* MgScAlO4 (P2/m): r²SCAN+rVV10 V/N 10.7 Å3/atom
* ordered Mg₀.₂₅Zn₀.₇₅Se (I4̄2m): evGW0 from r²SCAN evGW0 direct band gap 3.37 eV
* Cu₂CdGeSe₄ (Pmn2₁): r²SCAN+rVV10 crystal density 5.73 g/cm3, E_hull (compound itself excluded from the hull) 6 meV/atom, cohesive energy per atom 3.45 eV atom⁻¹ [experimental value: density 5.638 g/cm³ (β, orthorhombic)]
* LaAuZnP₂ (lanthanum gold zinc phosphide) (Cm): DFT-r2SCAN bulk modulus B 81 GPa
* Ta₁₁O₂ (tantalum oxide) (P1): DFT-r2SCAN magnetization M 0.00 μ_B/atom
* intermetallic Ba₃Sn₅ (Cmcm), (221) facet: DFT-r2SCAN (remark: perhaps lowered by a distortion) specific surface energy 0.49 J/m²
* ZnGaON (Pmc21): DFT-r2SCAN V/N 11.6 Å3/atom
* Nb₃Te₂ (niobium telluride) (I4/mmm): r²SCAN+D4 E_exf per unit area 22.4 meV/Å^2, non-dispersion part of the exfoliation energy 7.97 meV/Å^2
* AgHg₂O₂(NO₃) (Pnma): r²SCAN+D4 V/N 14.3 Å3/atom [experimental value: volume 14.63 Å³/atom (diffraction)]
* SrB4S7 (Pmn21): DFT-HSE06 calculated band gap 3.87 eV
* Rb2(SeH)I (P21/m): r²SCAN+rVV10 magnetization M 0.00 μ_B/atom
* Zr₄GaC₃ (zirconium gallium carbide) (P6₃/mmc), isolated Rh solute atom: DFT-r2SCAN dissolution energy of rhodium -0.06 eV, Rh solution enthalpy at saturation 1.16 eV, change in crystal volume on incorporating a single rhodium impurity -2.0 Å3
* YMgNi4 (F-43m), (210) surface: DFT-r2SCAN specific surface energy 1.92 J/m²
* KNaSe2O7 (P-1): DFT-r2SCAN V/N 15.1 Å3/atom
* Y2CuGe3 (Fmmm): DFT-PBEsol formation energy from the elements -0.74 eV atom⁻¹
* SrV₃O₇ (strontium vanadium oxide) (Pmmn): r²SCAN+U V/N 13.6 Å3/atom [experimental value: volume 13.45 Å³/atom (262 K, diffraction)]
* La₂AlSb₄ (lanthanum aluminum antimonide) (P4̄m2): r²SCAN+rVV10, at 300 K with vibrations V(300 K) from r2SCAN with phonon contributions 29.64 Å3/atom
* RhAsTe (P2₁3), Hᵢ center: the study of a defect (r²SCAN+rVV10, against HSE06's band edges) energy of formation of the defect with the Fermi energy at the gap centre, in the growth limit that favours it 1.44 eV
* Gd₃TlO (gadolinium thallium oxide) (Pm3̄m), (110) facet: r²SCAN+rVV10 work function φ 2.87 eV
* ZrSn₁₅S₃₂ (zirconium tin sulfide) (R3̄m): r²SCANh calculated band gap 1.96 eV
* intermetallic ZnSnBi₂ (I4̄2d), (101) facet: r²SCAN+rVV10 specific surface energy 0.56 J/m²
* Y₃GeN₂ (P6₃/mmc), treated as non-magnetic: r²SCAN+rVV10 formation energy from the elements -1.58 eV atom⁻¹
* Y₈Sc₁₈AlN₂₇ (yttrium scandium aluminum nitride) (P3m1), (202̄1) facet: DFT-r2SCAN (remark: may be polar) specific surface energy 1.63 J/m²
* Ba₄Ru₃O₁₀ (barium ruthenium oxide) (Cmce): DFT-r2SCAN highest magnetic moment on any atom 1.08 μB, magnetization 0.00 T, energy of the lowest non-ferromagnetic order relative to the ferromagnetic state -25 meV per magnetic atom [experimental value: ordered moment 1 μB (for Ru, neutron powder diffraction)]
* RuGe₂ (ruthenium germanide) (C2/m), (111) facet: RPBE work function φ 4.47 eV
* Ca₂HfO₄ (calcium hafnium oxide) (Pbam): the study of doping limits (r²SCAN, against HSE06's band edges) EC − EF at the n-type doping limit 0.25 eV, EF − EV at the p-type doping limit 1.47 eV, doping limit (lesser of n-type and p-type) 0.25 eV
* Hf₂Nb₃Si₄ (hafnium niobium silicide) (P2₁/c), (100) facet: RPA, on RPBE's structures RPA adsorption energy of CO -1.22 eV
* ordered Cd₀.₆Zn₀.₄Se₀.₈S₀.₂ (Imm2): NEVPT2 position of the ⁴A_2(⁴F) → ⁴T_1(⁴F) band of Co²⁺ 0.706 eV, Co²⁺ ⁴A_2 → ⁴T_1(P) transition energy 2.27 eV
* CuTaO₃ (copper tantalum oxide) (C2/m), (110) facet: the study of adsorption in HSE06 (starting from r²SCAN's structures) HSE06 adsorption energy of H₂O -0.57 eV, HSE06 adsorption energy of NH₃ -0.88 eV, ΔEad(H₂O) − ΔEad(NH₃) from hybrid DFT (HSE06) 0.31 eV
* LaAgOSe (P4/nmm): DFT-r2SCAN V/N 20.1 Å3/atom
* intermetallic Sc₅Pd₂Ga₅ (Immm): DFT-PBEsol magnetization M 0.00 μ_B/atom
* Y₂AlS (yttrium aluminum sulfide) (Cmcm): DFT-r2SCAN crystal density 4.26 g/cm3, E_hull (compound itself excluded from the hull) 2 meV/atom, cohesive energy per atom 5.08 eV atom⁻¹, DOS(EF) 0.51 per eV per atom